Calculated properties

Cs₂GeI₄Cl₂ [I4/mmm]
functional: r²SCAN+rVV10
volume: 38.0 Å³ per atom

tin niobate [C2/c]
functional: HSE06 hybrid DFT
calculated least direct gap: 2.63 eV

PbPd₂Y₅ [I4/mcm]
functional: DFT (PBE)
calculated band gap: 0.00 eV

Y3Co2N3 [I4/mmm]
functional: r2SCAN meta-GGA
remark: the magnetic order is undecided
largest atomic moment: 1.48 μB
magnetisation: 0.00 T
size of the spin polarisation at Fermi level: 0.0 %
lead of parallel spins over the best other order: -1 meV per magnetic atom

RhCuCs₂Br₆ [Fm3̄m]
functional: r²SCAN+rVV10
calculated band gap: 0.30 eV

GdYbO2F [P-3m1]
functional: r2SCAN meta-GGA
largest atomic moment: 6.81 μB
magnetisation: 0.00 T
lead of parallel spins over the best other order: -4 meV per magnetic atom

Zn₂IrOs [P6₃/mmc]
functional: r2SCAN meta-GGA
volume: 13.9 Å³ per atom

TiMnRbO₄ [P2₁/m]
functional: r²SCAN+U+rVV10
density: 4.37 g/cm³
energy above competing phases: 6 meV/atom

ScMgAgS₃ [Imm2]
functional: r²SCAN+rVV10
magnetic moment: 0.00 μB per atom

ScLiGe [P6̄2m]
functional: DFT (PBE)
density: 3.93 g/cm³
energy above competing phases: -49 meV/atom
cohesive energy: 3.83 eV/atom
states at Fermi level: 0.11 per eV per atom

FeYCaBa₇ [R3̄m]
functional: r2SCAN meta-GGA
density: 3.50 g/cm³
cohesive energy: 2.49 eV/atom

CoFeLiGe [F4̄3m]
functional: DFT (PBE)
volume: 11.8 Å³ per atom

ordered LiMg₀.₅Cd₀.₅Zr [P3m1]
functional: r2SCAN meta-GGA
volume: 22.3 Å³ per atom

double perovskite OsCaBa₂O₆
functional: r2SCAN meta-GGA
energy to give off O2: 5.24 eV per molecule
mass that the first step gives off as O2: 8.0 %

Mg6CoO8 [Fm-3m]
functional: r2SCAN meta-GGA
remark: the magnetic order is undecided
largest atomic moment: 0.88 μB
magnetisation: 0.00 T
lead of parallel spins over the best other order: -1 meV per magnetic atom

calcium hydride [Cmce]
functional: DFT (PBE)
volume: 12.6 Å³ per atom
observed: CaH2 (Pnma): volume = 12.25 Å³/atom (150 K, diffraction)

NbSbO₄ [Cc]
functional: r²SCAN+U
density: 5.62 g/cm³
energy above competing phases: 5 meV/atom
observed: NbSbO4 (stibiocolumbite, Pna21): density = 5.68 g/cm³

BiAgCs₂ [Cmcm]
functional: r²SCAN+rVV10
volume: 42.5 Å³ per atom

EuB₂O₃F₂ [P31m]
functional: r²SCAN+U, with Eu²⁺ and U = 5 eV
position of the lowest empty 4f level by r2SCAN+U: 13.8 eV
position of the highest filled 4f level by r2SCAN+U: 2.8 eV

Li₅BrF₄ [I4/m]
functional: r²SCAN0
calculated band gap: 9.24 eV

HgF [I4/mmm]
functional: r²SCAN+rVV10
bulk modulus: 56 GPa

NiTc₅Y₃Si₆ [F222]
functional: r²SCAN+rVV10
magnetic moment: 0.00 μB per atom

Eu₄SrO₅ [I4/m]
functional: r2SCAN meta-GGA
magnetic moment: 2.80 μB per atom

Pt2MnAl [P4/mmm]
functional: r2SCAN meta-GGA
formation energy: -0.93 eV per atom

HgLa₃N [Pm3̄m]
functional: DFT (PBE)
formation energy: -0.78 eV per atom

FeCsF₄ [P4/nmm]
functional: r²SCAN+U
spin polarisation of a current along its best direction: 0.0 %
largest altermagnetic splitting: 0.00 eV
mean altermagnetic splitting: 0.000 eV
lead of the best altermagnetic order over the best other: -0.4 meV per magnetic atom

LiHS [C2]
functional: r2SCAN meta-GGA
density: 1.39 g/cm³
energy above competing phases: 19 meV/atom
cohesive energy: 3.14 eV/atom
observed: LiHS (P42/mmc): density = 1.38 g/cm³

TlNbO3 [I41md]
functional: r2SCAN meta-GGA
density: 7.52 g/cm³
energy above competing phases: -33 meV/atom
cohesive energy: 5.73 eV/atom

low-cristobalite AlPO4 [C2221]
functional: r²SCAN0
calculated least direct gap: 8.61 eV
density: 2.27 g/cm³
energy above competing phases: 5 meV/atom
observed: density = 2.28 g/cm³ (orthorhombic (pseudotetragonal), calculated from X-ray cell)

molysite (FeCl3) [R-3]
functional: r²SCAN+U
density: 2.72 g/cm³
energy above competing phases: -82 meV/atom
observed: density = 2.9 g/cm³ (given as specific gravity)

NiLaO₃ [R3̄c]
functional: r²SCAN+U+rVV10
volume: 11.3 Å³ per atom
observed: volume = 11.25 Å³/atom (diffraction)

Tl2HgTe4 [I-42d], no spin
functional: r²SCAN+rVV10
density: 6.89 g/cm³
cohesive energy: 2.29 eV/atom